First-principles data

At the LDA level, AlW in Fd-3m, cubic shows a volume of 15 Å³ per atom. At the LDA level, AlCuInZr in Pmmm, orthorhombic shows a volume of 17 Å³ per atom. According to r2SCAN+SOC, ordered MgZn0.25Cd0.75Ga in P-43m, cubic has a volume of 21 Å³ per atom. According to BEEF-vdW, RbScO2 in P63/mmc (at 1.5 GPa) has a volume of 15 Å³ per atom. Measurements on RbScO2 (P63/mmc) at ambient pressure find a volume of 14.63 Å³/atom (diffraction). At the PET-OMAD-S (machine-learned potential) level, M'-LuO4Ta in P2/c, monoclinic (remark: doubtful: this method may have relaxed the cell to another structure than the given one) shows a volume of 12 Å³ per atom. When it is measured, the volume is 11.92 Å³/atom (diffraction). At the PBEsol level, chalcopyrite BeGeN2 shows a volume of 9 Å³ per atom. At the PBEsol level, LiPF6 in Fm-3m shows a volume of 12 Å³ per atom. At the optB86b-vdW level, Mg2CdZn3S6 in P3m1 shows a volume of 22 Å³ per atom. At the LDA level, PbS2SeTeZn3 in Pm, monoclinic shows a volume of 24 Å³ per atom. At the LDA level, Br2Cl2In2Se in Fmmm, orthorhombic shows a volume of 28 Å³ per atom. According to r2SCAN, AgCa3 in Pm-3m, cubic has a volume of 32 Å³ per atom. According to r2SCAN+D3(BJ)-ATM, Ca4PBiBr2 in P2/m has a volume of 29 Å³ per atom. According to PET-OMAD-S (machine-learned potential), MoPt2-type VPt2 in Immm has a volume of 14 Å³ per atom. Experimentally, VPt2 (Immm) has a volume of 14.39 Å³/atom (diffraction). According to AM05, K3PS4 in I-43m, cubic has a volume of 28 Å³ per atom. When K3PS4 (Pnma) is measured, the volume is 26.93 Å³/atom (diffraction). According to r2SCAN+rVV10, Al3Ga3InP4Sb3 in Cm, monoclinic has a volume of 24 Å³ per atom. According to PBEsol, ordered In0.2Ga0.8P0.2As0.8 in R3m, rhombohedral (at 3 GPa) has a volume of 22 Å³ per atom.